First-principles data

crystal & symmetry & method & result & measured \\
\hline
Tc2As3P5 & P1 & PET-OMat-S (machine-learned potential) & shear modulus (Hill average) 76.49 GPa; Young's modulus (Hill average) 189.8 GPa; Poisson's ratio (Hill average) 0.240; longitudinal speed of sound in a polycrystal 6.385 km/s; transverse speed of sound in a polycrystal 3.733 km/s; elastic Debye temperature 475.5 K & - \\
SrAg2SnGe & Imm2 & PET-OMat-S (machine-learned potential) & shear modulus (Hill average) 23.12 GPa; Young's modulus (Hill average) 60.07 GPa; Poisson's ratio (Hill average) 0.299; longitudinal speed of sound in a polycrystal 3.443 km/s; transverse speed of sound in a polycrystal 1.843 km/s; elastic Debye temperature 212.0 K & - \\
Ti3MoC2N2 & P4mm & PET-OMAD-S (machine-learned potential) & shear modulus (Hill average) 155.2 GPa; Young's modulus (Hill average) 390.0 GPa; elastic constant C11 482.9 GPa; elastic constant C12 220.9 GPa; elastic constant C13 115.6 GPa; elastic constant C33 538.3 GPa & - \\
CdGa2SnAs4 & I-42m & rev-vdW-DF2 & shear modulus (Hill average) 27.64 GPa; Young's modulus (Hill average) 70.65 GPa; elastic constant C11 77.24 GPa; elastic constant C12 40.66 GPa; elastic constant C13 40.44 GPa; elastic constant C33 80.33 GPa & - \\
Cd2HgZnTe4 & P-4m2 & PET-MAD-S 1.6 (machine-learned potential) & shear modulus (Hill average) 15.27 GPa; Young's modulus (Hill average) 40.69 GPa; elastic constant C11 64.48 GPa; elastic constant C12 21.65 GPa; elastic constant C13 34.50 GPa; elastic constant C33 54.42 GPa & - \\
K3NaCl4 & Cmmm & optB88-vdW & shear modulus (Hill average) 12.22 GPa; Young's modulus (Hill average) 31.20 GPa; Poisson's ratio (Hill average) 0.277; longitudinal speed of sound in a polycrystal 4.388 km/s; transverse speed of sound in a polycrystal 2.438 km/s & - \\
Ba2AuBi & Fm-3m & r2SCAN & shear modulus (Hill average) 16.35 GPa; Young's modulus (Hill average) 42.06 GPa; elastic constant C11 64.83 GPa; elastic constant C12 16.78 GPa; elastic constant C44 12.58 GPa & - \\
Pt2Ag5 & C2/m & PET-OMat-S (machine-learned potential) & shear modulus (Hill average) 35.55 GPa; Young's modulus (Hill average) 97.17 GPa; Poisson's ratio (Hill average) 0.367; longitudinal speed of sound in a polycrystal 3.607 km/s; transverse speed of sound in a polycrystal 1.655 km/s; elastic Debye temperature 216.0 K & - \\
HgPbSn2S3Se & Pm & SOGGA & shear modulus (Hill average) 17.05 GPa; Young's modulus (Hill average) 44.77 GPa; Poisson's ratio (Hill average) 0.313; longitudinal speed of sound in a polycrystal 2.959 km/s; transverse speed of sound in a polycrystal 1.544 km/s; elastic Debye temperature 178.8 K & - \\
HfSi3CGe3 & R3m & GFN1-xTB (tight binding) & shear modulus (Hill average) 32.12 GPa; Young's modulus (Hill average) 85.18 GPa; elastic constant C11 141.3 GPa; elastic constant C12 62.14 GPa; elastic constant C13 46.40 GPa & - \\
MgPbSn2Te4 & P2/m & PET-OMAD-S (machine-learned potential) & shear modulus (Hill average) 23.16 GPa; Young's modulus (Hill average) 58.69 GPa; Poisson's ratio (Hill average) 0.267; longitudinal speed of sound in a polycrystal 3.306 km/s; transverse speed of sound in a polycrystal 1.864 km/s; elastic Debye temperature 197.6 K & - \\
Pt5Cd & Cmmm & PET-OMAD-S (machine-learned potential) & shear modulus (Hill average) 61.33 GPa; Young's modulus (Hill average) 168.7 GPa; Poisson's ratio (Hill average) 0.376; longitudinal speed of sound in a polycrystal 3.976 km/s; transverse speed of sound in a polycrystal 1.775 km/s; elastic Debye temperature 239.3 K & - \\
Li3H2F & P-3m1 & vdW-DF-cx & shear modulus (Hill average) 46.59 GPa; Young's modulus (Hill average) 104.4 GPa; elastic constant C11 110.0 GPa; elastic constant C12 14.24 GPa; elastic constant C13 11.58 GPa & - \\
Cd2HgSTe2 & P3m1 & PET-OMat-S (machine-learned potential) & shear modulus (Hill average) 14.07 GPa; Young's modulus (Hill average) 37.56 GPa; elastic constant C11 59.40 GPa; elastic constant C12 27.43 GPa; elastic constant C13 25.09 GPa; elastic constant C33 66.49 GPa & - \\
Cd2Hg2SeS2Te & Pm & Stillinger-Weber (force field) & shear modulus (Hill average) 25.10 GPa; Young's modulus (Hill average) 65.31 GPa; highest zone-centre vibration of the computed cell 354.7 cm⁻¹; energy of mixing from Cd2Hg2Se3Te and Cd2Hg2S3Te in the Pm structure -4.008 meV/atom; Poisson's ratio (Hill average) 0.301; longitudinal speed of sound in a polycrystal 3.621 km/s & - \\
Sc2MgSi2 & P4/mbm & PBEsol & shear modulus (Hill average) 66.20 GPa; Young's modulus (Hill average) 159.8 GPa; elastic constant C11 167.5 GPa; elastic constant C12 46.57 GPa; elastic constant C13 67.53 GPa; elastic constant C33 122.1 GPa & - \\
Mg3Zn3S2Se2Te2 & C2 & MACE-MPA-0 (machine-learned potential) & shear modulus (Hill average) 19.27 GPa; Young's modulus (Hill average) 50.91 GPa; highest zone-centre vibration of the computed cell 299.9 cm⁻¹; energy of mixing from Mg3SSeTe and Zn3SSeTe in the Imm2 structure -12.70 meV/atom; Poisson's ratio (Hill average) 0.321; longitudinal speed of sound in a polycrystal 4.310 km/s & - \\
Cu2CaSnSSe3 & Cm & MACE-MPA-0 (machine-learned potential) & shear modulus (Hill average) 9.82 GPa; Young's modulus (Hill average) 27.49 GPa; Poisson's ratio (Hill average) 0.400; longitudinal speed of sound in a polycrystal 3.606 km/s; transverse speed of sound in a polycrystal 1.472 km/s; elastic Debye temperature 168.7 K & - \\
InN & - & r2SCAN & shear modulus (Hill average) 56.81 GPa; Young's modulus (Hill average) 150.1 GPa; elastic constant C11 223.2 GPa; elastic constant C12 109.9 GPa; elastic constant C13 90.49 GPa; elastic constant C33 228.7 GPa & C12 104 GPa (298 K); InN (P63mc): C11 225 GPa (film, grazing-incidence inelastic x-ray scattering), C13 108 GPa (film, grazing-incidence inelastic x-ray scattering), C33 265 GPa (film, grazing-incidence inelastic x-ray scattering) \\
MoAuAl & I4mm & PET-OMAD-S (machine-learned potential) & shear modulus (Hill average) 47.72 GPa; Young's modulus (Hill average) 131.3 GPa; elastic constant C11 278.2 GPa; elastic constant C12 130.2 GPa; elastic constant C13 131.5 GPa; elastic constant C33 241.1 GPa & - \\
TiV2SiC4 & P3m1 & PET-OMAD-S (machine-learned potential) & shear modulus (Hill average) 67.14 GPa; Young's modulus (Hill average) 180.6 GPa; elastic constant C11 302.4 GPa; elastic constant C12 137.8 GPa; elastic constant C13 140.2 GPa; elastic constant C33 309.1 GPa & - \\
La4Pt3O8 & I4/mmm & MACE-MPA-0 (machine-learned potential) & shear modulus (Hill average) 23.06 GPa; Young's modulus (Hill average) 65.09 GPa; elastic constant C11 253.8 GPa; elastic constant C12 146.5 GPa; elastic constant C13 64.03 GPa; elastic constant C33 139.2 GPa & - \\
RuCuAl & P4/nmm & SevenNet-0 (machine-learned potential) & shear modulus (Hill average) 49.72 GPa; Young's modulus (Hill average) 136.7 GPa; elastic constant C11 223.3 GPa; elastic constant C12 146.9 GPa; elastic constant C13 168.4 GPa; elastic constant C33 223.3 GPa & - \\
MgScTi & P4/nmm & MACE-MPA-0 (machine-learned potential) & shear modulus (Hill average) 24.61 GPa; Young's modulus (Hill average) 63.28 GPa; elastic constant C11 96.05 GPa; elastic constant C12 1.70 GPa; elastic constant C13 46.76 GPa; elastic constant C33 64.11 GPa & - \\
SrZn2P2 & P-3m1 & PBEsol & shear modulus (Hill average) 44.41 GPa; Young's modulus (Hill average) 110.2 GPa; elastic constant C11 147.0 GPa; elastic constant C12 35.53 GPa; elastic constant C13 35.65 GPa & - \\
GaAlPBi & Pmm2 & LDA & shear modulus (Hill average) 31.70 GPa; Young's modulus (Hill average) 81.44 GPa; Poisson's ratio (Hill average) 0.285; longitudinal speed of sound in a polycrystal 4.333 km/s; transverse speed of sound in a polycrystal 2.377 km/s; elastic Debye temperature 270.1 K & - \\
ZrTaGa4Al6 & I-42m & PET-OMat-S (machine-learned potential) & shear modulus (Hill average) 26.21 GPa; Young's modulus (Hill average) 71.44 GPa; highest zone-centre vibration of the computed cell 333.8 cm⁻¹; energy of mixing from TaGa2Al3 and ZrGa2Al3 in the P-4m2 structure 5.787 meV/atom; Poisson's ratio (Hill average) 0.363 & - \\
ZrInSi2 & P4/mmm & PET-OMAD-S (machine-learned potential) & shear modulus (Hill average) 26.98 GPa; Young's modulus (Hill average) 74.56 GPa; elastic constant C11 118.3 GPa; elastic constant C12 113.0 GPa; elastic constant C13 76.83 GPa; elastic constant C33 177.9 GPa & - \\
PtAlO2 & R-3m & SevenNet-0 (machine-learned potential) & shear modulus (Hill average) 72.76 GPa; Young's modulus (Hill average) 194.1 GPa; elastic constant C11 281.9 GPa; elastic constant C12 157.3 GPa; elastic constant C13 90.83 GPa; elastic constant C33 544.7 GPa & - \\
HgCu & P-6m2 & PET-OMAD-S (machine-learned potential) & shear modulus (Hill average) 18.08 GPa; Young's modulus (Hill average) 51.20 GPa; elastic constant C11 105.6 GPa; elastic constant C12 89.94 GPa; elastic constant C13 101.8 GPa; elastic constant C33 157.3 GPa & - \\
Sn5S4Se & I4/mmm & PBEsol & shear modulus (Hill average) 30.67 GPa; Young's modulus (Hill average) 78.67 GPa; elastic constant C11 99.97 GPa; elastic constant C12 67.01 GPa; elastic constant C13 14.45 GPa; elastic constant C33 151.2 GPa & - \\
K2AgLiTeSe & I212121 & PET-MAD-S 1.6 (machine-learned potential) & shear modulus (Hill average) 13.50 GPa; Young's modulus (Hill average) 34.27 GPa; Poisson's ratio (Hill average) 0.270; longitudinal speed of sound in a polycrystal 3.294 km/s; transverse speed of sound in a polycrystal 1.850 km/s; elastic Debye temperature 201.7 K & - \\